Q: What does rSCAN give for Ta2WMo2C5 (P3m1) (remark: doubtful: it includes the strain energy of another functional's geometry)?
A: The formation energy is -0.26 eV per atom.

Q: What does DFT (PBEsol) give for Mo3W5 (Pmm2)?
A: The formation energy is 0.09 eV per atom.

Task: estimate the PBEsol+D3 result for ordered Mg0.4Cd0.4Hg0.2Se (Imm2).
Answer: mh* (harmonic average over directions) 0.347 m_0

Q: What does DFT-LDA give for VNb (P4/nmm)?
A: The wavenumber of the lowest-lying optical phonon at the Brillouin zone centre (negative if imaginary) is 113.3 1/cm.

Task: estimate the RPA@r2SCAN result for HgN2 (C2/m).
Answer: formation energy 0.05 eV per atom

Q: What does r2SCAN meta-GGA give for ordered MgSi0.5Ge0.5P2 (I-4)?
A: The calculated density is 2.644 g/cc, the average distance from each atom to its closest neighbor is 2.335 Å, the unit-cell edge length a is 5.744 Å, the c is 10.40 Å and the average P-site bond length (4 nearest neighbors) is 2.418 Å.

Experimentally, unstrained KNbO3 (orthorhombic perovskite, Amm2) has a highest zone-centre phonon of 600 cm⁻¹ (ceramic, 300 K, Raman).
Task: estimate the DFT (PBEsol) result for potassium niobate (P4mm) (-3% uniaxial strain parallel to [001]) (remark: without LO-TO splitting).
Answer: ω_max(Γ) 545 1/cm

Q: What does rVV10 give for Pt2TiS2Se4 (P3m1) (under biaxial strain of -1% in the (0001) plane)?
A: The wavenumber of the lowest-lying optical phonon at the Brillouin zone centre (negative if imaginary) is 26.04 1/cm.

Task: estimate the r2SCAN meta-GGA result for TiTaGe2Si2 (Amm2).
Answer: formation energy -0.24 eV per atom

Task: estimate the AM05 result for PdTe2 (P-3m1) (-0.75% uniaxial strain along [0001]) (remark: without LO-TO splitting).
Answer: ω_max(Γ) 179 1/cm

Task: estimate the AK13 result for HfSi3C4 (P-4m2).
Answer: mean high-frequency relative permittivity 8.060 and long-wavelength refractive index n∞ averaged over polarisation directions 2.839

Task: estimate the optPBE-vdW result for AgMgCsTe2 (Cmme).
Answer: volume 37.2 Å3/atom

Task: estimate the MACE-MPA-0 (machine-learned potential) result for TaLaSbO (P4/nmm).
Answer: K0 105 GPa

Task: estimate the HSE12s result for AlCu2Ni (F-43m).
Answer: N(E) within ~0.2 eV of EF 0.288 states/eV per atom, ⟨vF⟩ 11.46 10⁵ m/s, Hill shear modulus 40.75 GPa, E_VRH 111.7 GPa, elastic tensor component C11 154.3 GPa and elastic tensor component C12 139.1 GPa

Task: estimate the r2SCAN meta-GGA result for Cu3In2Ge (P6/mmm).
Answer: wavenumber of the lowest-lying optical phonon at the Brillouin zone centre (negative if imaginary) 74.46 1/cm

Q: What does r2SCAN meta-GGA give for Li3AgI4 (I-42m)?
A: The calculated band-gap energy is 3.83 eV.

Task: estimate the HSE06 hybrid DFT result for In4PdNi (P4/mmm).
Answer: volume 20.7 Å3/atom

Task: estimate the PET-OMat-S (machine-learned potential) result for GaAuNi2 (P4/mmm) (under biaxial strain of -1.2% in the (001) plane).
Answer: volume 13.2 Å3/atom

Task: estimate the vdW-DF3-opt1 result for laitakarite (Bi4Se3) (under biaxial strain of +3% in the (0001) plane) (remark: without LO-TO splitting).
Answer: ω_max(Γ) 148 1/cm

Q: What does r2SCAN meta-GGA give for ordered Mg0.2Cd0.2Zn0.6O (Imm2)?
A: The formation energy is -1.76 eV per atom.

Q: What does r2SCAN meta-GGA give for HgLi2GeS2Se2 (C2)?
A: The wavenumber of the lowest-lying optical phonon at the Brillouin zone centre (negative if imaginary) is 45.32 1/cm, the mean high-frequency relative permittivity is 5.950 and the long-wavelength refractive index n∞ averaged over polarisation directions is 2.439.

Q: What does r2SCAN meta-GGA give for wurtzite zinc oxide (uniaxial ε_[1-100] = +1%, ε⊥ = 0)?
A: The E_strain is 0.770 meV/atom and the σ_uniaxial (tensile > 0) is 2.085 GPa.

Q: What does r2SCAN meta-GGA give for TlAgSiSe4 (I-4)?
A: The wavenumber of the lowest-lying optical phonon at the Brillouin zone centre (negative if imaginary) is 41.01 1/cm.

Task: estimate the PBE0 result for KNCO (R3m).
Answer: volume 20.3 Å3/atom